Simulation summary

## tetragonal Cs2BrClF2 in No. 107, neutral missing Br atom, 30-atom supercell
RS-DDH results
calculated ε(lowest unoccupied) − ε(highest occupied): 4.661 eV
total magnetization of the cell: 1 μB
largest atomic spin magnetic moment: 0.536 μB

## tetragonal CoNi5 in No. 123, (110) surface plane, 3.5 Å thick
HSE12 results
calculated VBM–CBM gap: 0.00 eV

## tetragonal Hf3ZrFe4 in No. 123
MACE-MPA-0 (machine-learned potential) results
atomic volume: 15.5 Å^3/atom

## PbFCl-type CaFCl, neutral missing Cl atom, 48-atom supercell
HSE06 results
calculated largest energy gap near the Fermi level: 5.101 eV
calculated ε(lowest unoccupied) − ε(highest occupied): 1.377 eV
total magnetization of the cell: 1 μB
largest atomic spin magnetic moment: 0.019 μB

## LaZrTe3 in C2/m
LDA results
remark: doubtful: it includes the strain energy of another functional's geometry
formation energy per atom: -1.19 eV/atom

## monoclinic Ag5Al3 in No. 12, neutral missing Ag atom (site 1 of 3), 24-atom supercell
r²SCAN results
density of states within about 0.4 eV of the Fermi energy: 0.247 states/eV per atom

## tetragonal La2MoO6 in No. 142, Pt substituting for Mo, 1 out of 4
BEEF-vdW results
calculated largest energy gap near the Fermi level: 0.728 eV
calculated ε(lowest unoccupied) − ε(highest occupied): 0.190 eV
experiment: La2MoO6 (I41/acd): optical gap = 3.65 eV (at an unstated temperature, by reflection spectroscopy, on a powder)

## cubic MgZrIrAl in No. 216, (110) surface plane, 6.8 Å thick
HSEsol results
calculated VBM–CBM gap: 0.00 eV

## rhombohedral PtPd3Al3Si in No. 146, Ag substituting for Pt, 1 out of 4
HSE06 results
remark: doubtful: it includes the strain energy of another functional's geometry
substitution energy: 2.67 eV

## Ba2Sr2Zn, (001) film, about 13 Å thick (on the ordered crystal's own axes), with Ca for the outermost Sr
PBEsol results
E_vac − EF: 2.74 eV

## trigonal Ba2Rh in No. 164, neutral missing Ba atom (site 1 of 3), in the barium-rich limit, using a cell of 36 atoms
r²SCAN results
defect formation energy: 2.61 eV

## orthorhombic FePt3Ni4 in No. 71, (010) surface plane, 3.7 Å thick
PBEsol+SOC results
magnetic moment: 0.89 Bohr magnetons per atom

## monoclinic Ag2AlTe3 in No. 9, (010) surface plane, 19.9 Å thick
r2SCAN+SOC results
E_vac − EF: 5.51 eV

## Fe2Co3Ge in P-3m1, (10-10) surface, 10.3 Å film
r2SCAN+rVV10 results
remark: doubtful: it includes the strain energy of another functional's geometry
surface energy per unit area: 2.75 J m⁻²

## tetragonal TaNb4Ga3 in No. 140, (101) surface plane, 4.5 Å thick
PBEsol results
E_vac − EF: 4.05 eV

## Cu4Co2SiGeO10 in Cm
PET-OMat-S (machine-learned potential) results
arithmetic mean of the Voigt and Reuss shear moduli: 36.29 GPa
polycrystalline Young's modulus (Hill): 97.55 GPa
max. Γ phonon freq. (computed cell): 906.7 cm⁻¹
excess enthalpy over a mechanical mixture of C2/m Cu2CoSiO5 and C2/m Cu2CoGeO5: 1.191 meV per atom
VRH Poisson's ratio: 0.344
longitudinal sound velocity vl (polycrystalline): 5.609 km/s

## tetragonal Sr2Pt2Pd2P3 in No. 119
HSE06 results
calculated VBM–CBM gap: 0.00 eV

## orthorhombic Ti7VSi8 in No. 47
r²SCAN results
unit-cell parameter a: 4.147 angstrom
unit-cell edge length b: 7.199 angstrom
cell parameter along the c axis: 7.590 angstrom

## chalcopyrite CdSiAs2, Mn substituting for Si, 25% Mn doping
mBJ results
total magnetization of the cell: 3 μB
largest atomic spin magnetic moment: 3.401 μB

## hexagonal BaCaNi4Ge2 in No. 187, (11-20) surface plane, 8.1 Å thick
PET-OMat-S (machine-learned potential) results
surface energy per unit area: 1.02 J m⁻²

## CaLa5 in P4/mmm
OFR2 results
remark: doubtful: it includes the strain energy of another functional's geometry
formation energy per atom: 0.02 eV/atom

## cubic HfFeIrGa in No. 216, (110) surface plane, 6.5 Å thick
r²SCAN results
magnetic moment: 0.48 Bohr magnetons per atom

## orthorhombic NbCo in No. 62, (010) surface plane, 4.0 Å thick
HSE06 results
remark: doubtful: it includes the strain energy of another functional's geometry
surface energy per unit area: 2.59 J m⁻²

## orthorhombic Ta2NbN3 in No. 38, neutral missing Nb atom, 30-atom cell, chemical potentials of the pure elements
r²SCAN results
defect formation energy: 3.80 eV